Calculated properties

## NiSr₂BaO₄ (C2/c)
PBEsol results
volume: 16.0 A^3/atom

## V3W2 (I4/mmm)
PET-OMat-S (machine-learned potential) results
volume: 14.4 A^3/atom

## LaAu5F8 (I-4m2)
r2SCANh+SOC results
theoretical minimum direct band gap: 2.002 eV

## NbPb₂O₄ (I4/mmm)
PBEsol results
enthalpy of formation: -1.73 eV per atom

## Pb2ZnSe2Te (P-3m1)
PBEsol results
enthalpy of formation: -0.37 eV per atom

## Au₂TiSc (P4/mmm)
PBEsol results
lowest zone-center optical phonon frequency (negative if imaginary): 62.39 cm⁻¹

## Al₂Fe₇ (P3̄m1), at 9 GPa
r²SCAN results
total magnetic moment per atom: 1.86 Bohr magnetons per atom

## Mg₃BN₃ (P4/mmm), at 4 GPa
r²SCAN results
remark: without LO-TO splitting
top zone-centre optical mode: 1800 cm⁻¹

## Li4RaSb2 (R-3m)
HSE06 results
volume: 25.4 A^3/atom

## GeZr3C3Sn (Pmm2)
rVV10 results
enthalpy of formation: -0.05 eV per atom

## LiSrCuF6 (P312), +2.25% uniaxial strain along [1-100], other dimensions held
r2SCAN+D4 results
max. atomic spin moment m_s: 1.237 Bohr magnetons
E(ε) − E(0): 1.958 meV atom⁻¹
tension-positive uniaxial stress: 2.106 GPa

## PdRhYLa (Amm2), on the lattice of LaYRhNi
HISS results
D(E) averaged from about 0.2 eV below to about 0.2 eV above E_F: 0.507 states/eV per atom
Fermi-surface average of v_F: 5.156 10⁵ m/s

## TiAg₃LiSe₃S (R3m)
PBEsol results
enthalpy of formation: -0.63 eV per atom

## Cu₂O (Pn3̄m)
vdW-DF3-opt1 results
volume: 12.7 A^3/atom
experiment: volume 12.96 Å³/atom (diffraction)

## SnNb4Ge5 (R3m)
PET-MAD-S 1.6 (machine-learned potential) results
enthalpy of formation: 0.09 eV per atom

## NiYC₂ (Amm2)
PET-OMat-S (machine-learned potential) results
volume: 12.2 A^3/atom